Simulation summary

With r2SCAN meta-GGA, we obtain for GaTi2GeTe2 (P-4m2) a mean atomic volume of 19 Å³ per atom.
With HSE06 hybrid DFT, we obtain for Be4B6O13 (P3, no. 143) a mean atomic volume of 8 Å³ per atom.
With r2SCAN meta-GGA, we obtain for K2B4N5H (P21/c) a mean atomic volume of 14 Å³ per atom.
Calculations on CdZrO3 (cadmium zirconium oxide) (R-3, no. 148) with HSE06 hybrid DFT yield a mean atomic volume of 13 Å³ per atom.
Calculations on Cu15GaB16Se16S16 (P1, no. 1) with r2SCANh yield a mean atomic volume of 16 Å³ per atom.
With r2SCAN+rVV10, we obtain for SrZnAsF (R-3m, no. 166) a mean atomic volume of 20 Å³ per atom.
Calculations on LiBi3O3SIF (P2_1/m, no. 11) with r2SCAN+rVV10 yield a mean atomic volume of 19 Å³ per atom.
With r2SCAN+rVV10, we obtain for CuGe2N3 (Cmc2_1, no. 36) a mean atomic volume of 11 Å³ per atom.
With r2SCAN meta-GGA, we obtain for ThO2 (Fm-3m) a mean atomic volume of 15 Å³ per atom. In the lab, it shows a volume of 14.63 Å³/atom (diffraction).
Calculations on the Mn-Fe-Al compound MnFe5Al6 (Cmmm, no. 65) with r2SCAN meta-GGA yield a mean atomic volume of 13 Å³ per atom.
Calculations on SrTh4(AsO4)6 (P1, no. 1) with r2SCAN meta-GGA yield a mean atomic volume of 15 Å³ per atom.
Calculations on ScTa12As8S8 (R3m) with r2SCAN meta-GGA yield a mean atomic volume of 18 Å³ per atom.
With r2SCAN+rVV10, we obtain for Mg4NiTe4 (R3m) a mean atomic volume of 30 Å³ per atom.
With r2SCAN+rVV10, we obtain for Be3ReO3N2H (Pm, no. 6) a mean atomic volume of 8 Å³ per atom.
With r2SCAN meta-GGA, we obtain for InGaTe2 (R3m) a mean atomic volume of 35 Å³ per atom.
Calculations on LaBi6SbS12 (P2_1/m, no. 11) with r2SCAN+rVV10 yield a mean atomic volume of 25 Å³ per atom.